Within PBE+U, Eu4PdZn12 (space group Im-3m) is found to have a mean atomic volume of 21.0 Å³ per atom.

alpha-NaVO3 (space group C2/c) was studied in PBEsol, where its mean atomic volume equals 14.1 Å³ per atom. When NaVO3 (Cc) is measured, the volume is 13.74 Å³/atom (diffraction).

Al (space group Fm-3m) was studied in PET-OMAD-S (machine-learned potential), where its mean atomic volume equals 16.2 Å³ per atom. In experiments on it, the volume is 16.60 Å³/atom (diffraction).

Within PBEsol, Pt2Si (space group P63/mmc) is found to have a mean atomic volume of 14.6 Å³ per atom. Experimentally, Pt2Si (I4/mmm) has a volume of 15.49 Å³/atom (diffraction).

Co8Nb3Ta (space group R3m) (under biaxial strain of -1.5% in the (0001) plane) was studied in CHGNet 0.3.0 (machine-learned potential), where its mean atomic volume equals 12.6 Å³ per atom.

Within PBEsol, Zr3SiO8 (space group P-43m) is found to have a mean atomic volume of 10.5 Å³ per atom.

Within r2SCAN, Mg2N4SiSn (space group C2) is found to have a mean atomic volume of 12.1 Å³ per atom.

BrI5Na2Si (space group I4mm) was studied in MACE-MPA-0 (machine-learned potential), where its mean atomic volume equals 40.5 Å³ per atom.

Within PET-OMat-S (machine-learned potential), HgZnSe2 (space group P3m1) (at 1.5 GPa) is found to have a mean atomic volume of 26.3 Å³ per atom.

Within PBEsol, ReW2 (space group Fmmm) is found to have a mean atomic volume of 15.4 Å³ per atom.

HfO6SnZr (space group P3m1) was studied in SevenNet-0 (machine-learned potential), where its mean atomic volume equals 11.3 Å³ per atom.

Sc2SeTe (space group P3m1) was studied in rev-vdW-DF2, where its mean atomic volume equals 24.6 Å³ per atom.

Within rigid-ion Morse (force field), Li8O6Sn (space group P6_3cm) is found to have a mean atomic volume of 10.1 Å³ per atom. Measurements on Li8O6Sn (R-3) find a volume of 8.77 Å³/atom (diffraction).

Within PBE+D3(BJ), Mo2S8SnV (space group P-6m2) is found to have a mean atomic volume of 18.2 Å³ per atom.

Within r2SCAN, Ta6VC7 (space group Immm) is found to have a mean atomic volume of 10.9 Å³ per atom.

Within PBEsol, zinc-blende GeSn is found to have a mean atomic volume of 28.5 Å³ per atom.

Within MACE-MPA-0 (machine-learned potential), CuFeP (space group P-62m) (external pressure of 2 GPa) is found to have a mean atomic volume of 11.5 Å³ per atom.

Al3P8V3 (space group R3) was studied in PET-OMat-S (machine-learned potential), where its mean atomic volume equals 22.1 Å³ per atom.

Within SevenNet-l3i5 (machine-learned potential), 21R-CSi is found to have a mean atomic volume of 10.5 Å³ per atom. In the lab, CSi (P3m1) shows a volume of 10.33 Å³/atom (diffraction).

Within PBEsol, FeO3P (space group R3m) is found to have a mean atomic volume of 12.5 Å³ per atom.

Within PET-OMat-S (machine-learned potential), pyrite-type PdS2 (space group Pa-3) is found to have a mean atomic volume of 17.6 Å³ per atom. Measurements on PdS2 (Pbca) find a volume of 18.99 Å³/atom (diffraction).

Within SevenNet-0 (machine-learned potential), alpha-BW (space group I4_1/amd) (uniaxial strain ∥ [110]: -2%) is found to have a mean atomic volume of 10.5 Å³ per atom. Measurements on unstrained BW (I41/amd) find a volume of 10.27 Å³/atom (diffraction).

zinc-blende GaN (space group F-43m) was studied in PBEsol, where its mean atomic volume equals 11.4 Å³ per atom. Measurements on GaN (P63mc) find a volume of 11.52 Å³/atom (diffraction).

Within rev-vdW-DF2, Pb2Zr2Se3Te3 (space group Amm2) is found to have a mean atomic volume of 32.5 Å³ per atom.

N5Sc4Y (space group C2/m) (under biaxial strain of -1% in the (001) plane) was studied in r2SCAN, where its mean atomic volume equals 11.9 Å³ per atom.

Within PBE, KFe2PBr (space group I4mm) (at 2 GPa) is found to have a mean atomic volume of 19.7 Å³ per atom.

SnSi2 (space group I4/mmm) was studied in MACE-MPA-0 (machine-learned potential), where its mean atomic volume equals 19.8 Å³ per atom.

HfMoO5 (space group Pm) was studied in PBE, where its mean atomic volume equals 14.0 Å³ per atom.

Au (space group Fm-3m) was studied in PBEsol, where its mean atomic volume equals 17.3 Å³ per atom. Experimentally, Au (Fm-3m) has a volume of 16.88 Å³/atom (293 K, diffraction).

Within r²SCAN+D3(BJ), As2PbSi (space group R3m) (external pressure of 4.5 GPa) is found to have a mean atomic volume of 25.5 Å³ per atom.

CdI2-type I2Mg (space group P-3m1) was studied in PBE+D3(BJ), where its mean atomic volume equals 33.5 Å³ per atom. Measurements on it find a volume of 34.18 Å³/atom (150 K, diffraction).

Within PBE+D3(BJ), AlIO (space group Pmmn) is found to have a mean atomic volume of 19.0 Å³ per atom.